Calculated properties

PBEsol+SOC gives Fe4InGa [No. 164] (periodic 1/1 multilayer) a net magnetization of 1.5 Bohr magnetons per atom.
WC gives Lu2NbVCo8 [No. 115] (periodic 1/1 multilayer) a net magnetization of 0.1 Bohr magnetons per atom.
TASK predicts that MnCdSe2 [No. 187] (periodic 4/4 multilayer) (remark: not the ground state) has a net magnetization of 1.2 Bohr magnetons per atom.
PBEsol predicts that UAsS [No. 129] has a net magnetization of 0.7 Bohr magnetons per atom. As measured, it has a saturation moment per atom of 0.39 μB (4.2 K, spontaneous moment from easy-axis magnetisation).
TM gives BaCrNiAs2 [No. 119] a net magnetization of 0.4 Bohr magnetons per atom.
PBEsol gives MnCoRu4Sb2 [No. 123] (periodic 1/1 multilayer) a net magnetization of 0.7 Bohr magnetons per atom.
PBEsol gives CoNiAu2Cu2In2 [No. 115] (periodic 1/1 multilayer) (remark: not the ground state) a net magnetization of 0.1 Bohr magnetons per atom.
PBEsol gives NpGa2 [No. 191] a net magnetization of 1.2 Bohr magnetons per atom.